Computed values

## AgCuGe2N2O2 (Pm)
r2SCAN results
calculated density: 5.604 g/cm³
mean nearest-neighbour distance: 1.838 angstrom
cell parameter a: 5.247 angstrom
lattice constant b: 3.065 angstrom
unit-cell parameter c: 6.959 angstrom
β (conventional cell): 94.18 °

## 2H-WSe2
r2SCAN+D3(BJ) results
remark: without LO-TO splitting
ω_max(Γ): 311 1/cm
experimental value: highest zone-centre phonon = 310 cm⁻¹ (resonant Raman scattering)